Computed values

BaSrMgBi<sub>2</sub> (space group Cmc2<sub>1</sub>)
functional: r2SCAN+SOC
remark: The undoped crystal's own electrons and holes change the coefficient by 10 μV/K or more up to 10¹⁹ per cm³ at 600 K and up to 10¹⁹ at 900 K, and the second set's often at heavier doping and lower temperature too. Those values, of which some even have their sign reversed, hang on the gap, and on giving electrons and holes the same relaxation time. r2SCAN usually makes a gap too narrow. HSE06 gives these bands a gap of 0.32 eV
undoped conductivity over relaxation time (300 K): 0.0051 ×10¹⁸ per Ω m s
undoped conductivity over relaxation time (600 K): 0.19 ×10¹⁸ per Ω m s
undoped conductivity over relaxation time (900 K): 0.83 ×10¹⁸ per Ω m s

rutile tin(IV) oxide
functional: DFT (r2SCAN)
band gap's slope at 300 K: -0.54 meV/K
band gap's zero point shift: -379 meV
band gap's shift at 300 K: -458 meV
band gap's change from 0 to 300 K: -79 meV
mean electronic permittivity: 4.10
observed: electronic permittivity = 4.05 (average over crystal directions)

AgZnGaSe<sub>3</sub> (space group Cm), at 300 K
functional: r2SCAN+rVV10
frequency below which heat is carried (50%): 33 cm-1
frequency below which heat is carried (90%): 96 cm-1

Al2SnTe (space group I-42d), at 300 K
functional: r2SCAN+rVV10
lattice thermal conductivity within one 100 nm grain (a): 7.1 W/(m K)
lattice thermal conductivity within one 100 nm grain (b): 7.1 W/(m K)
lattice thermal conductivity within one 100 nm grain (c): 5.8 W/(m K)

TaVO<sub>5</sub> (space group P4/n)
functional: DFT (r2SCAN)
vibrational free energy (50 K): 73 meV/atom
vibrational free energy (100 K): 72 meV/atom
vibrational free energy (200 K): 62 meV/atom
vibrational free energy (298 K): 46 meV/atom
vibrational free energy (600 K): -40 meV/atom
vibrational free energy (1000 K): -207 meV/atom

Ba<sub>2</sub>Zr<sub>6</sub>O<sub>13</sub> (space group C2/m)
functional: DFT (r2SCAN)
remark: has imaginary modes; may be too low, without LO-TO splitting
highest phonon frequency: 754 cm-1

marcasite-type sodium hyperoxide
functional: DFT (r2SCAN)
rms displacement along one axis at 0 K (Na): 0.070 Å
rms displacement along one axis at 0 K (O): 0.077 Å

EuCuTeO<sub>6</sub> (space group P-31c), at 300 K
functional: DFT (r2SCAN)
median free path (heat carriers): 39 nm
median speed (heat carriers): 2.7 km/s
median lifetime (heat carriers): 14 ps

InSiTe3 (space group C2/m)
functional: r2SCAN and r2SCAN+rVV10
static dielectric constant: 16

CsPrHgSe3 (space group Cmcm)
functional: r2SCAN+rVV10
mean phonon frequency (Cs): 55 cm-1
mean phonon frequency (Pr): 100 cm-1
mean phonon frequency (Hg): 65 cm-1
mean phonon frequency (Se): 129 cm-1

Ba2YCr3O7 (space group Pmmm), at 300 K
functional: r2SCAN+U
cubic forces at classical thermal displacements percent of harmonic: 15
four phonon percent of heat carrying phonons scattering: 5
tunnelling percent of conductivity: 7

Y<sub>3</sub>InO (space group Pm-3m)
functional: DFT (r2SCAN)
mean phonon frequency (Y): 139 cm-1
mean phonon frequency (In): 104 cm-1
mean phonon frequency (O): 342 cm-1

ordered SrSe<sub>0.75</sub>S<sub>0.25</sub> (space group R-3m), at 300 K
functional: r2SCAN+rVV10
median free path (heat carriers): 33 nm
median speed (heat carriers): 2.2 km/s
median lifetime (heat carriers): 15 ps

α-hafnium nitride bromide
functional: r2SCAN+rVV10
rms displacement at 298 K (Hf, a): 0.062 Å
rms displacement at 298 K (Hf, b): 0.061 Å
rms displacement at 298 K (Hf, c): 0.109 Å
rms displacement at 298 K (N, a): 0.067 Å
rms displacement at 298 K (N, b): 0.062 Å
rms displacement at 298 K (N, c): 0.120 Å

chalcopyrite zinc germanium diphosphide, conduction electrons
functional: r2SCAN+SOC
Seebeck coefficient at 300 K (doping 1e+18 per cm³): -505 μV/K
Seebeck coefficient at 300 K (doping 1e+19 per cm³): -309 μV/K
Seebeck coefficient at 300 K (doping 1e+20 per cm³): -136 μV/K
Seebeck coefficient at 300 K (doping 1e+21 per cm³): -59 μV/K

Ag2In2TeSe3 (space group C2)
functional: r2SCAN+rVV10 and r2SCAN
electron Frohlich coupling: 0.171
electron polaron binding: 3.9 meV
electron polaron mass: 0.062 m_e
hole Frohlich coupling: 0.384
hole polaron binding: 8.7 meV
mean longitudinal polar phonon: 22 meV

ordered Hf<sub>0.5</sub>Ti<sub>0.5</sub>S<sub>2</sub> (space group P2/m), conduction electrons
functional: r2SCAN+SOC
remark: The undoped crystal's own electrons and holes change the coefficient by 10 μV/K or more up to 10¹⁹ per cm³ at 600 K and up to 10²⁰ at 900 K, and the second set's often at heavier doping and lower temperature too. Those values, of which some even have their sign reversed, hang on the gap, and on giving electrons and holes the same relaxation time. r2SCAN usually makes a gap too narrow. HSE06 gives these bands a gap of 1.08 eV
highest power factor over relaxation time (300 K): 20 ×10¹⁰ W/(m K² s)
highest power factor over relaxation time (600 K): 54 ×10¹⁰ W/(m K² s)
highest power factor over relaxation time (900 K): 79 ×10¹⁰ W/(m K² s)

AuInS (space group P21/c)
functional: DFT (r2SCAN)
rms displacement along one axis at 298 K (Au): 0.108 Å
rms displacement along one axis at 298 K (In): 0.110 Å
rms displacement along one axis at 298 K (S): 0.103 Å

Sb2O5 (space group C2/c), holes
functional: r2SCAN+SOC
remark: The undoped crystal's own electrons and holes change the coefficient by 10 μV/K or more up to 10¹⁸ per cm³ at 900 K, and the second set's often at heavier doping and lower temperature too. Those values hang on the gap, and on giving electrons and holes the same relaxation time. r2SCAN usually makes a gap too narrow. HSE06 gives these bands a gap of 2.34 eV
highest power factor over relaxation time (300 K): 16 ×10¹⁰ W/(m K² s)
highest power factor over relaxation time (600 K): 24 ×10¹⁰ W/(m K² s)
highest power factor over relaxation time (900 K): 26 ×10¹⁰ W/(m K² s)

ordered W<sub>0.75</sub>Mo<sub>0.25</sub>SeS (space group P3m1), at 300 K
functional: r2SCAN+rVV10
median speed (heat carriers along the worst direction): 1.3 km/s
median lifetime (heat carriers along the worst direction): 200 ps

gallium mononitride (space group P4<sub>2</sub>/mnm), at 600 K
functional: DFT (r2SCAN)
lattice thermal conductivity (a): 55 W/(m K)
lattice thermal conductivity (b): 55 W/(m K)
lattice thermal conductivity (c): 75 W/(m K)

La<sub>4</sub>MnOSe<sub>6</sub> (space group P6<sub>3</sub>mc)
functional: DFT (r2SCAN)
switching barrier upper bound: 138 meV/atom
polar well depth upper bound: 138 meV/atom
ideal switching field upper bound: 99.4 MV/cm
non-polar reference's energy above the crystal: 138 meV/atom

Ca4Ti3O10 (space group Pbca), holes
functional: hybrid DFT (HSE06)
remark: The holes are so heavy that they may hop rather than move in bands, which the calculation assumes
Seebeck coefficient at 300 K (doping 1e+18 per cm³): 786 μV/K
Seebeck coefficient at 300 K (doping 1e+19 per cm³): 588 μV/K
Seebeck coefficient at 300 K (doping 1e+20 per cm³): 389 μV/K
Seebeck coefficient at 300 K (doping 1e+21 per cm³): 191 μV/K

CaAl2Si2-type BaCd<sub>2</sub>As<sub>2</sub>, conduction electrons
functional: r2SCAN+SOC
remark: The undoped crystal's own electrons and holes change the coefficient by 10 μV/K or more up to 10¹⁸ per cm³ at 900 K, and the second set's often at heavier doping and lower temperature too. Those values hang on the gap, and on giving electrons and holes the same relaxation time. r2SCAN usually makes a gap too narrow. HSE06 gives these bands a gap of 0.88 eV
highest power factor over relaxation time (300 K): 6.7 ×10¹⁰ W/(m K² s)
highest power factor over relaxation time (600 K): 18 ×10¹⁰ W/(m K² s)
highest power factor over relaxation time (900 K): 43 ×10¹⁰ W/(m K² s)

ScPdPt2 (space group P4/mmm)
functional: PBEsol+SOC
resistivity at 300 K: 20 μΩ cm

ordered Ba<sub>0.25</sub>Sr<sub>0.5</sub>Ca<sub>0.25</sub>Se (space group P2/m)
functional: r2SCAN+rVV10
volume: 31 Å³/atom

Sr<sub>2</sub>HfS<sub>4</sub> (space group Pbam)
functional: r2SCAN+rVV10
remark: without LO-TO splitting
highest zone-center phonon: 340 cm-1

ordered CuGaTe<sub>0.5</sub>S<sub>1.5</sub> (space group C2)
functional: r2SCAN+SOC
remark: The undoped crystal's own electrons and holes change the coefficient by 10 μV/K or more up to 10¹⁸ per cm³ at 900 K, and the second set's often at heavier doping and lower temperature too. Those values hang on the gap, and on giving electrons and holes the same relaxation time. r2SCAN usually makes a gap too narrow. HSE06 gives these bands a gap of 1.74 eV
undoped carriers of each sign (600 K): 1.9e+15 per cm³
undoped carriers of each sign (900 K): 1e+17 per cm³

RbPdAlF6 (space group Pnma)
functional: DFT (r2SCAN)
isochoric specific heat at 298 K: 0.560 J/(g K)

zinc aluminate spinel, holes in the valence band
functional: PBEsol on HSE06 bands
density of states mass of all valleys at 300 K: 7.9 m_e
effective density of states at 300 K: 56 ×10¹⁹ per cm³
modelled Seebeck coefficient at 1e18 per cm3 at 300 K: 690 μV/K
modelled highest power factor at 300 K: 28 μW/(cm K²)
electronic permittivity: 3.10
static permittivity: 8.4

dimolybdenum pentoxide (space group Pmmn)
functional: r2SCAN+U+rVV10
energy above hull: 63 meV/atom
density: 4.75 g/cm³

K2Sb4S7 (space group C2/c)
functional: r2SCAN+rVV10
formation energy: -0.7 eV/atom